We ran DFT-PBEsol on K2O2 in Cmce and found that its cell parameter a is 6.665 Å, its unit cell dimension b is 6.915 Å and its c-axis lattice parameter is 6.420 Å. Experimentally, it has a = 6.736, b = 7.001, c = 6.479 Å (diffraction, on the paper's own axes).

We ran BLYP on L12-ordered CoPt₃ and found that its volume is 15.6 Å³ per atom. In the lab, it shows a volume of 14.06 Å³/atom (diffraction).

When trippkeite (CuAs₂O₄) is calculated with DFT-PBE, the G (polycrystalline average) is 8.59 GPa, the polycrystalline Young's modulus E is 21.5 GPa, the orientation-averaged Poisson's ratio is 0.254, the C11 is 10.7 GPa, the C12 is 7.3 GPa and the C13 is 5.7 GPa.

We ran DFT-PBEsol on Co2MnGe in Fm-3m and found that its formation energy is -0.24 eV/atom. In the lab, it shows a formation enthalpy of -0.328 eV per atom (give or take 0.031, at 298 K, by direct synthesis calorimetry).

We ran r2SCAN+D3 on tetragonal Mo₂N and found that its volume is 11.8 Å³ per atom. Experiment gives Mo2N (I41/amd) a volume of 11.76 Å³/atom (diffraction).

When H4B2O4 in P21/c is calculated with vdW-DF3-opt2, the formation energy is -1.43 eV/atom. In experiments on H4B2O4 (phase not stated), the formation enthalpy is -1410 kJ/mol (single crystal, 298.15 K, solution reaction calorimetry).

When tetragonal BaC2 in I4/mmm is calculated with optB88-vdW, the volume is 22.8 Å³ per atom.

When rocksalt SrSe is calculated with r2SCANh, the clamped-ion dielectric permittivity ε(∞) is 4.55. When it is measured, the electronic permittivity is 4.24.

When CoP in Pnma is calculated with AM05, the bulk modulus B_0 is 226 GPa.

We ran MS2 on CoP₃ in Im3̄ and found that its bulk modulus B_0 is 151 GPa. In the lab, it shows a bulk modulus of 152 GPa (skutterudite).

When Bi2Mo3O12 in P21/c is calculated with AM05, the cell parameter a is 7.721 Å, the unit cell dimension b is 11.474 Å, the c-axis lattice parameter is 11.958 Å and the lattice angle β is 113.87 °.

We ran DFT-HSE06 on KB₃O₅ in P2₁/c and found that its cell parameter a is 9.425 Å, its unit cell dimension b is 6.670 Å, its c-axis lattice parameter is 21.169 Å and its lattice angle β is 94.04 °.

When beta-brass (CuZn) is calculated with BEEF-vdW, the bulk modulus B_0 is 103 GPa. In the lab, CuZn (Pm-3m) shows a bulk modulus of 116.2 GPa (298 K, adiabatic).

We ran rev-vdW-DF2 on cubic AlAs and found that its G (polycrystalline average) is 40.7 GPa, its polycrystalline Young's modulus E is 102 GPa, its orientation-averaged Poisson's ratio is 0.254, its C11 is 106 GPa, its C12 is 50.9 GPa and its C13 is 50.9 GPa. In experiments on it, the shear modulus is 42.4 GPa, the Young's modulus is 116 GPa, the Poisson's ratio is 0.27, the C11 is 119.9 GPa (zincblende) and the C12 is 57 GPa (zincblende, 298 K).

We ran revTPSS on orthorhombic BaI₂ and found that its volume is 42.4 Å³ per atom. In experiments on it, the volume is 42.18 Å³/atom (diffraction).

We ran HSEsol on cubic Laves phase GdFe₂ and found that its net magnetization is 1.06 μB/atom. When it is measured, the saturation moment per atom is 1.12 μB (C15).

When rocksalt ScN in Fm3̄m is calculated with DFT-HSE06, the theoretical smallest valence-to-conduction band separation at the same k-point is 1.99 eV. Measurements on it find a smallest direct gap of 2.1 eV (rock-salt).

When zincblende InP is calculated with revPBE+D3, the frequency of the highest optical mode at Γ with LO–TO splitting is 340 1/cm and the Γ-point LO phonon wavenumber is 340 1/cm. When InP (F-43m) is measured, the zone-centre LO phonon is 344 cm⁻¹ (298 K).

When alpha-Zr in P63/mmc is calculated with DFT-PBEsol, the G (polycrystalline average) is 32.7 GPa, the polycrystalline Young's modulus E is 88.4 GPa, the orientation-averaged Poisson's ratio is 0.352, the C11 is 151 GPa, the C12 is 67.6 GPa and the C13 is 72.8 GPa. When it is measured, the shear modulus is 35.8 GPa (polycrystal), the Young's modulus is 99 GPa (polycrystal, 325 K, quasistatic, commercial heat-exchanger material), the Poisson's ratio is 0.34 (alpha, hcp), the C11 is 144 GPa, the C12 is 73.04 GPa (α (hcp), single crystal, 298 K, adiabatic) and the C13 is 64.8 GPa (α, single crystal, 73 K).

When UAl3 in Pm-3m is calculated with HSE06, corrected for spin-orbit coupling, the formation energy is -0.48 eV/atom. As measured, it has a formation enthalpy of -108.4 kJ/mol (298 K, adiabatic calorimetry).

When defect chalcopyrite ZnGa2S4 in I-4 is calculated with LAK, the cell parameter a is 5.380 Å and the c-axis lattice parameter is 10.518 Å. Experimentally, it has a = 5.274, c = 10.44 Å (defect chalcopyrite, 298 K, structure assignment uncertain).

When scheelite-type PbMoO₄ (r2SCAN-D4 optimized structure) is calculated with DFT-r2SCAN, the clamped-ion dielectric permittivity ε(∞) is 4.89.

When hcp Dy is calculated with vdW-DF2, the C33 is 80.8 GPa, the C44 is 23.0 GPa and the C66 is 23.1 GPa. Experimentally, Dy (P63/mmc) has a C33 of 79 GPa (single crystal, 300 K), a C44 of 24.3 GPa (hcp, single crystal, 298 K) and a C66 of 26.4 GPa (hexagonal, single crystal, 4.2 K).

When fcc Al is calculated with revPBE+D3, the C33 is 146 GPa, the C44 is 50.3 GPa and the C66 is 50.3 GPa. In experiments on it, the C44 is 28.5 GPa (fcc).

We ran HSE06 with spin-orbit coupling on Cs2Ag2TiS4 in P42/mcm (on the r2SCAN+rVV10 structure) and found that its theoretical smallest valence-to-conduction band separation at the same k-point is 2.88 eV.

When Tl₂SnS₃ in C2/m is calculated with DFT-PBEsol, the volume is 26.7 Å³ per atom. Measurements on it find a volume of 27.15 Å³/atom (diffraction).

We ran DFT-PBE on spinel CoCr2O4 in Fd-3m and found that its cell parameter a is 8.342 Å. Measurements on it find a = 8.332 Å (powder).

When Pb₇O₄(BO₃)Br₃ in C2/c is calculated with HSEsol, the theoretical smallest valence-to-conduction band separation at the same k-point is 2.73 eV.

When perovskite LaRhO₃ (at the r²SCAN equilibrium geometry) is calculated with B3LYP, the theoretical E_gap is 2.46 eV. Experimentally, it has a band gap of 1.35 eV.

When CaTi2O4-type MgCr₂O₄ is calculated with rVV10, the C33 is 349 GPa, the C44 is 115 GPa and the C66 is 113 GPa.

When NaInTe₂ in I4/mcm is calculated with optB86b-vdW, the formation energy is -0.58 eV/atom.

When diamond (C) is calculated with r2SCAN0, the bulk modulus B_0 is 479 GPa. Experiment gives C (Fd-3m) a bulk modulus of 443 GPa (diamond, polycrystal, CVD diamond).